Simulation summary

compound; space group; system; experiment; theory; result
Zn2SnSiO6; R3; -; -; PBE; "mass density 6.093 g/cm^3; average nearest-neighbor distance 1.888 Å; unit cell dimension a 5.124 Å; c-axis length 13.43 Å; mean distance between the silicon site and the 6 closest atoms 1.836 Å"
chalcopyrite magnesium silicon phosphide; I-42d; -; band gap = 2.34 eV (chalcopyrite, UV-vis-NIR transmittance); LDA; computed lowest direct bandgap 1.155 eV
MgAgCu; Imma; +1% uniaxial strain along [010]; -; PW91; near-Fermi-level density of states (DOS, window half-width ≈ 0.2 eV) 0.377 states/eV per atom
TaWMo3P5; P3m1; -2.4% biaxial strain in the (10-10) plane; -; PBEsol; volume 14.0 Å3/atom
hexagonal yttrium oxide; P-3m1; -; Y2O3 (Ia-3): band gap = 5.6 eV (approximate value); HSE06@PBE; computed bandgap energy 5.90 eV
SnGe3Si2N8; Imm2; +1% biaxial strain in the (001) plane; -; PBEsol; "elastic strain energy 2.005 meV/atom; ⟨σ_∥⟩ (tension positive) 3.622 GPa"
boron arsenide; P-6m2; -; BAs (zinc blende, F-43m): smallest direct gap = 4.12 eV (300 K, spectroscopic ellipsometry); GFN1-xTB (tight binding); computed lowest direct bandgap 0.485 eV
Al5P2As3; R3m; -; -; GFN1-xTB (tight binding); C44 27.48 GPa
La4FeRu3Si4; I-42m; -; -; SevenNet-l3i5 (machine-learned potential); formation energy -0.75 eV/atom
ZrV4N5; Immm; -; -; PBEsol; near-Fermi-level density of states (DOS, window half-width ≈ 0.2 eV) 0.706 states/eV per atom
rhombohedral barium titanate; R3m; +2% uniaxial strain along [0001], other dimensions held; unstrained BaTiO3 (tetragonal, P4mm): smallest direct gap = 3.05 eV (single crystal, 298 K, from k^2 extrapolation, optical absorption edge); r2SCAN; computed lowest direct bandgap 3.739 eV
MgPbO2; P4mm; on the lattice of MgSnO2; -; LDA; directionally averaged hole effective mass (harmonic mean) 1.013 m_0